Task: estimate the DFT (PBEsol) result for Co2CuAl5 (space group Pm, No. 6) (remark: without LO-TO splitting).
Answer: highest optical phonon frequency at Γ 490 cm-1

Q: What does DFT (r2SCAN) give for Sr2BiSbO6 (space group R-3, No. 148)?
A: The average volume per atom is 14.8 A^3/atom.

Q: What does DFT (PBEsol) give for NbRuSi (space group P4/nmm)?
A: The elastic constant C33 is 402.3 GPa, the elastic constant C44 is 81.58 GPa, the unscreened plasma energy averaged over polarisation directions is 4.109 eV, the Drude ħω_p (ab-plane component) is 4.638 eV, the free-carrier plasma energy in the c direction is 2.763 eV and the ρ × λ (directional average) is 11.10 10⁻¹⁶ Ω m².

Task: estimate the DFT (r2SCAN) result for Cu2Au2Ag (space group C2/c, No. 15) ((001) biaxial strain, ε∥ = +1.5%, ε⊥ = 0).
Answer: electronic density of states near the Fermi level (within about 0.2 eV) 0.270 states/eV per atom, strain energy per atom 6.359 meV/atom and ⟨σ∥⟩ (tension positive) 4.229 GPa

Q: What does r2SCAN+D3(BJ) give for Ga2TeS (space group P63mc) (at 4 GPa)?
A: The average volume per atom is 23.5 A^3/atom.

Q: What does DFT (PBEsol) give for Ba2H2Br3Cl (space group Pm, No. 6)?
A: The heat of formation is -1.84 eV atom⁻¹.

Task: estimate the r2SCAN+SOC result for Ag3Si (space group P63/mmc, No. 194).
Answer: calculated Eg 0.00 eV

Task: estimate the DFT (r2SCAN) result for Li3CoNi5Ge3 (space group Imm2, No. 44).
Answer: electronic density of states near the Fermi level (within about 0.4 eV) 0.551 states/eV per atom, highest zone-center phonon frequency of the computed cell 482.8 cm-1 and ΔE_mix vs. Fm-3m LiCo2Ge and Fm-3m LiNi2Ge 1.286 meV/atom

Task: estimate the hybrid DFT (HSE06) result for CaSbO2Cl (space group P21/m) (+2% biaxial strain in the (001) plane).
Answer: calculated min. direct gap 4.863 eV

Task: estimate the MACE-MPA-0 (machine-learned potential) result for ZrCuAg (space group P4/nmm, No. 129) (remark: doubtful: it relaxed to a cell whose proportions differ from the given one's by over 8%).
Answer: GH 29.72 GPa, Young's modulus E in the Hill approximation 80.44 GPa, elastic constant C11 126.6 GPa, elastic constant C12 77.36 GPa, elastic constant C13 84.67 GPa and elastic constant C33 91.47 GPa

Task: estimate the r2SCAN+D3(BJ) result for Y4CuZn2Al (space group R-3m).
Answer: heat of formation -0.37 eV atom⁻¹

Q: What does MACE-MPA-0 (machine-learned potential) give for MgAs2S6 (space group C2/m, No. 12)?
A: The heat of formation is -0.17 eV atom⁻¹.

Q: What does r2SCAN+D3(BJ) give for α-KrF2 (space group I4/mmm) (at 6 GPa) (remark: without LO-TO splitting)?
A: The highest optical phonon frequency at Γ is 506 cm-1.

Task: estimate the DFT (PBEsol) result for ordered NbAs0.5P0.5 (space group Pmc21, No. 26).
Answer: softest optical mode frequency at q = 0 (negative if unstable) 120.4 cm-1

Q: What does DFT (r2SCAN) give for Pb3CaTe4 (space group Cmmm)?
A: The heat of formation is -0.85 eV atom⁻¹.

Q: What does hybrid DFT (HSE06) give for VPb2I6 (space group C2/m, No. 12) (in the unit cell of VSn2I6)?
A: The net magnetic moment μ is 0.33 μ_B/atom.

Q: What does hybrid DFT (HSE06) give for InRh2Si (space group P4/mmm, No. 123) (in the unit cell of MgRh2Si)?
A: The calculated Eg is 0.00 eV.

Q: What does RS-DDH give for Al3BN4 (space group P-43m, No. 215)?
A: The calculated min. direct gap is 5.150 eV.

Q: What does DFT (r2SCAN) give for ordered Zr0.5Ti0.5NiCuIn (space group P-4m2, No. 115)?
A: The density ρ is 8.429 g/cc, the avg. NN distance rNN is 2.670 angstrom, the lattice parameter a is 4.394 angstrom, the unit-cell parameter c is 6.257 angstrom and the average distance from the Ni site to its 14 nearest neighbors is 2.876 angstrom.

Task: estimate the SCAN result for MgPt2Zn2Ga2 (space group R-3m, No. 166) (remark: doubtful: it includes the strain energy of another functional's geometry).
Answer: heat of formation -0.67 eV atom⁻¹

Q: What does r2SCAN+SOC give for RbBr3 (space group P-1)?
A: The heat of formation is -1.16 eV atom⁻¹.
Measurements on RbBr3 (Pnma) find a formation enthalpy of -100 kcal/mol (298 K).

Task: estimate the PET-OMAD-S (machine-learned potential) result for BSi2As (space group I-42d, No. 122) (under 4.5 GPa).
Answer: softest optical mode frequency at q = 0 (negative if unstable) 141.4 cm-1

Q: What does PET-MAD-S 1.6+D3(BJ) (machine-learned potential) give for NaCuAl2Se4 (space group I-4, No. 82) (remark: without LO-TO splitting)?
A: The highest optical phonon frequency at Γ is 369 cm-1.

Task: estimate the DFT (LDA) result for rutile SnO2 (space group P42/mnm) (+1% biaxial strain in the (100) plane).
Answer: average volume per atom 12.3 A^3/atom
In the lab, unstrained SnO2 (P42/mnm) shows a volume of 11.97 Å³/atom (diffraction).